* Ga2Cd2O5 (space group P-3m1), under an applied pressure of 2 GPa: rev-vdW-DF2 lattice constant a 3.107 Å, lattice constant c 12.47 Å, density 7.075 g/cm³, mean distance to the nearest neighbour 2.126 Å, shortest distance from Ga to its first shell of neighbours 1.922 Å, longest distance from Ga to its first shell of neighbours 1.922 Å
* VBC (space group P-6m2), (11-20) in-plane biaxial strain of +2.4%, no out-of-plane cell relaxation: r2SCAN meta-GGA calculated band gap 0.00 eV
* Pd5CoFe4 (space group P4/mmm): PET-OMat-S (machine-learned potential) lowest optical phonon at the zone centre (negative if imaginary) 52.34 cm⁻¹
* Ta2Na2O3S3 (space group R3): SevenNet-l3i5 (machine-learned potential) (remark: without LO-TO splitting) highest zone-center phonon 718 cm⁻¹
* GaIn2SbAs2 (space group P3m1): r2SCAN meta-GGA volume 28.7 Å³ per atom
* Pt2Ir2GeSi3 (space group Pm): MACE-MPA-0 (machine-learned potential) bulk modulus 203 GPa
* Ge5HfN8 (space group R-3m): SevenNet-l3i5+D3(BJ) (machine-learned potential) elastic constant C44 118.0 GPa
* PdSeS (space group P21/c), +2.25% shear strain between [010] and [100]: DFT (PBEsol) (remark: doubtful) longest distance from S to its first shell of neighbours 2.340 Å
* TaTi2HfSi4 (space group Pmmm), under an applied pressure of 8 GPa: DFT (PBEsol) density of states within about 0.2 eV of the Fermi level 0.523 states/eV per atom
* Fe6GaSn (space group P-6m2), no spin: DFT (PBEsol) lattice constant a 5.147 Å, lattice constant c 4.044 Å, density 9.369 g/cm³, mean distance to the nearest neighbour 2.443 Å
* hexagonal close-packed Ru: DFT-LDA density of states within about 0.2 eV of the Fermi level 0.771 states/eV per atom
* WSSe, atomically thin sheet: DFT (PBEsol) hole mass (harmonic mean over directions) 0.460 m_e
* ordered LuIn0.5Ga0.5O3 (space group P-6m2): DFT (PBEsol) lowest optical phonon at the zone centre (negative if imaginary) -55.83 cm⁻¹
* ordered Mg0.5Zn0.5O (space group R-3m), (0001) in-plane biaxial strain of -1.5%, no out-of-plane cell relaxation: HSE06@PBE calculated smallest direct gap 5.388 eV; vs experiment: Mg0.5Zn0.5O (alloy, P63mc): band gap 4.5 eV (film)
* InGaAsP (space group Cm), -2% biaxial strain in the (010) plane: PET-OMat-S (machine-learned potential) volume 24.5 Å³ per atom
* HfSi2N4 (space group I-42d): PET-OMat-S (machine-learned potential) formation energy -1.20 eV per atom
* SnPb3Se4 (space group P4/mmm): DFT (PBE) volume 29.5 Å³ per atom
* ordered Ga0.75Al0.25As (space group P-4m2): HSE06@PBE calculated smallest direct gap 1.227 eV; vs experiment: Ga0.75Al0.25As (alloy, F-43m): band gap 1.81 eV (film, 300 K, direct, reflectivity)
* antiperovskite Na3OI: r2SCAN meta-GGA calculated band gap 2.55 eV
* SrHgPBr (space group Pmm2), +2% uniaxial strain along [010], other dimensions held: PBE+D3(BJ) (remark: without LO-TO splitting) highest zone-center phonon 331 cm⁻¹
* CsCl-type AlRu: DFT (PBEsol) lattice constant a 2.976 Å, density 8.064 g/cm³, mean distance to the nearest neighbour 2.578 Å, shortest distance from Al to its first shell of neighbours 2.578 Å, longest distance from Al to its first shell of neighbours 2.578 Å; vs experiment: a = 2.992 Å (diffraction), density 7.95 g/cm³ (B2)
* CdMnSeTe (space group R3m), spins ferromagnetic: DFT (PBEsol) formation energy -0.24 eV per atom
* Fe6TiSi6 (space group P6/mmm): DFT (PBE) calculated band gap 0.00 eV
* Ga2NP (space group R3m): PET-MAD-S 1.6 (machine-learned potential) volume 15.6 Å³ per atom
* cubic TiBaO3 (space group Pm-3m), -2% [001] uniaxial strain: PET-MAD-S 1.6+D3(BJ) (machine-learned potential) energy relative to the unstrained cell 4.360 meV/atom, uniaxial stress, positive in tension -5.641 GPa
* Al6P5As (space group P3m1): DFT (PBE) density 2.547 g/cm³, mean distance to the nearest neighbour 2.394 Å, lattice constant a 3.912 Å, lattice constant c 19.27 Å, mean distance from the Al site to its 4 nearest neighbours 2.400 Å
* GeSi2N4 (space group R3m), under an applied pressure of 8 GPa: r2SCAN meta-GGA change in volume -2.535 %
* NaLaSn2O6 (space group C2/m): DFT (PBE) formation energy -2.03 eV per atom
* ordered Sc0.6In0.4N (space group R-3m), (0001) biaxial strain, ε = -0.8%: CHGNet 0.3.0 (machine-learned potential) energy relative to the unstrained cell 1.196 meV/atom, mean in-plane stress, positive in tension -2.031 GPa
* GeBi3SbTe7 (space group P3m1): GLLB-SC electron effective mass 0.14 electron masses
* anatase TiO2: HSEsol calculated band gap 3.59 eV; vs experiment: band gap 3.3 eV (anatase, powder, UV-vis diffuse reflectance)
* GeF2 (space group P2_12_12_1): GW (G₀W₀@PBE) calculated smallest direct gap 6.489 eV